DFT results

calcium hydroxychloride (P6_3mc) by optB86b-vdW → V/N 15.7 Å3/atom
Ga4 Sc1 Ti2 (I4/mmm) by PBE → V/N 17.1 Å3/atom
sodium metaborate (P2_1/c) by r2SCAN → V/N 11.0 Å3/atom [observed: NaBO2 (R-3c): volume = 11.08 Å³/atom (diffraction)]
Na1 Sb3 Zn4 (P4/mmm) by PBE → V/N 25.8 Å3/atom [observed: Na1 Sb3 Zn4 (P63/mmc): volume = 24.94 Å³/atom (295 K, diffraction)]
aluminum iodide (C2/m) by r2SCAN+D4 → V/N 41.8 Å3/atom [observed: AlI3 (P21/c): volume = 41.17 Å³/atom (diffraction)]
Br3 N3 S4 (Cmcm) by r2SCAN+D4 → V/N 25.5 Å3/atom
cesium hexafluoroplatinate(IV) (Fm-3m) by HSE06 → V/N 21.7 Å3/atom
F7 Ga1 Te1 (P1) by r2SCAN+rVV10 → V/N 13.0 Å3/atom
Al1 Be2 Li1 O6 Sr2 (P-3m1) by r2SCAN → V/N 10.8 Å3/atom
P4 S1 Se5 (Cm) by vdW-DF3-opt2 → V/N 24.7 Å3/atom
Cu1 Nb1 Zr2 (P4/nmm) by r2SCAN+rVV10 → V/N 18.8 Å3/atom
K13Fe4O17 (I-4) by r2SCAN+U → V/N 18.8 Å3/atom
Ca1 Fe3 O5 (C2/m) by r2SCAN → V/N 11.3 Å3/atom [observed: Ca1 Fe3 O5 (Cmcm): volume = 10.62 Å³/atom (diffraction)]
Bi2 Mn1 Se5 Tl2 (R-3m) by r2SCAN+rVV10 → V/N 27.8 Å3/atom
Co1 Mn1 O3 (Cmmm) by r2SCAN+U → V/N 10.0 Å3/atom
Ca1 Na1 O4 V1 (Cmcm) by r2SCAN → V/N 13.8 Å3/atom [observed: volume = 13.80 Å³/atom (diffraction)]
Ag1 Cs2 Nb1 Se4 (Fddd) by r2SCAN+rVV10 → V/N 34.2 Å3/atom [observed: volume = 34.89 Å³/atom (diffraction)]
Br2 H1 Tl1 V1 (Amm2) by r2SCAN+U+rVV10 → V/N 25.2 Å3/atom
Ni1 Np1 Si2 (Cmcm) by r2SCAN → V/N 16.5 Å3/atom
As3 Lu2 Ni14 (R-3m) by r2SCAN → V/N 12.4 Å3/atom
H1 Mn1 O4 Sr2 (P2_1) by r2SCAN+U+rVV10 → V/N 12.3 Å3/atom
C1 F2 Sc2 (P-3m1) by r2SCAN → V/N 12.6 Å3/atom
YbGa4 (C2/m) by r2SCAN → V/N 19.3 Å3/atom [observed: volume = 19.96 Å³/atom (293 K, diffraction)]
B4 Si1 Ti1 W2 (Pmmm) by PBE → V/N 9.9 Å3/atom
CeCu2Si2 (I4/mmm) by PBE → V/N 16.4 Å3/atom [observed: volume = 16.59 Å³/atom (198 K, diffraction)]
antifluorite potassium oxide by r2SCAN → V/N 21.5 Å3/atom [observed: volume = 22.22 Å³/atom (diffraction)]
Fe1 Sb2 Sc6 (P-62m) by r2SCAN → V/N 22.2 Å3/atom [observed: volume = 21.81 Å³/atom (diffraction)]
Co1 O2 Rb1 (P2_12_12_1) by r2SCAN+U → V/N 16.3 Å3/atom
H7 La2 Mn1 (R-3m) by r2SCAN → V/N 14.5 Å3/atom
Cu1 In3 Ti5 (P6_3/mcm) by PBE → V/N 18.3 Å3/atom
H4 Mn1 O4 Rb1 (P-1) by r2SCAN+rVV10 → V/N 10.3 Å3/atom
Co1 N2 Ta1 (P6_3/mmc) by r2SCAN → V/N 10.0 Å3/atom